First-principles data

BiHgBaNa (F-43m, no. 216) / HSE06 / atomic volume 34.0 Å^3/atom
Pt5Cu6Zn (Immm) / r2SCAN / atomic volume 13.3 Å^3/atom
ZrCu2Te3 (C2/m, no. 12) / PBEsol / atomic volume 24.0 Å^3/atom
MgMnTe2 (P-4m2) / SCAN+rVV10 (remark: not the ground state) / atomic volume 32.3 Å^3/atom
HfZrI3BrCl2 (P1) / rev-vdW-DF2 / atomic volume 33.1 Å^3/atom
Ni6Co5Fe (Immm, no. 71) / PBEsol / atomic volume 10.5 Å^3/atom
KTlInF7 (Amm2) / PET-MAD-S 1.6 (machine-learned potential) / atomic volume 15.7 Å^3/atom
Pb2Sn2TiTa11 (C2, no. 5) / SevenNet-0 (machine-learned potential) / atomic volume 19.1 Å^3/atom
Y5Sc3C2N2S4 (Cm) / r2SCAN+D3(BJ) / atomic volume 16.8 Å^3/atom
Ni4La2Sb2CN (C2/m, no. 12) / r2SCAN+rVV10 / atomic volume 16.4 Å^3/atom
Ti4HfN4 (I4/m, no. 87) / PBEsol / atomic volume 10.7 Å^3/atom
Rh3Ta (P63/mmc, no. 194) / r2SCAN / atomic volume 14.4 Å^3/atom [measured: Rh3Ta (Pm-3m): volume 14.38 Å³/atom (diffraction)]
RuBC (Amm2, no. 38) / HSE06 / atomic volume 8.9 Å^3/atom
CrCs3F6 (Fm-3m, no. 225) / r2SCAN+rVV10 / atomic volume 20.3 Å^3/atom
Ag2CuAu2Ni4 (C2/m, no. 12) / MACE-MPA-0 (machine-learned potential) / atomic volume 14.2 Å^3/atom
RhPd4Ni4 (I4/mmm) / PET-OMat-S (machine-learned potential) / atomic volume 13.3 Å^3/atom
MoNbSi (Pnma, no. 62) / PET-MAD-S 1.6 (machine-learned potential) / atomic volume 15.5 Å^3/atom
Bi2O2S (Pnnm, no. 58) / PBEsol / atomic volume 17.4 Å^3/atom
AlCuIrNb (F-43m, no. 216) / PBEsol / atomic volume 14.4 Å^3/atom
FeCu2Al4 (R-3m) / r2SCAN / atomic volume 13.5 Å^3/atom
Ca2GeS4 (Fddd, no. 70) / HSE06 / atomic volume 25.1 Å^3/atom
PtTaSi (Pnma, no. 62) / r2SCAN / atomic volume 15.1 Å^3/atom
Mg2ZrPb (P4/mmm) / PET-MAD-S 1.6 (machine-learned potential) / atomic volume 22.4 Å^3/atom
Pd4RuTi3 (P4/mmm, no. 123) / PBEsol / atomic volume 14.7 Å^3/atom
ZrSc4 (I4/m, no. 87) / r2SCAN / atomic volume 24.4 Å^3/atom
Zn2SrSb2O8 (P-3, no. 147) / MS2 / atomic volume 17.2 Å^3/atom
Cd3PbSnSe2Te3 (C2) / PET-OMAD-S (machine-learned potential) / atomic volume 27.0 Å^3/atom
MoTiN (P4/nmm, no. 129) / r2SCAN+D3(BJ)-ATM / atomic volume 11.7 Å^3/atom
Zn2SnSeS3 (Cm) / PBEsol / atomic volume 22.4 Å^3/atom
ordered Mg0.5Hg0.5Se0.25Te0.75 (Pm, no. 6) / r2SCAN / atomic volume 32.8 Å^3/atom
Sn4Ni (Ccce, no. 68) / PBEsol / atomic volume 22.2 Å^3/atom
SnZnNb4C2 (P-6m2, no. 187) / r2SCAN / atomic volume 15.2 Å^3/atom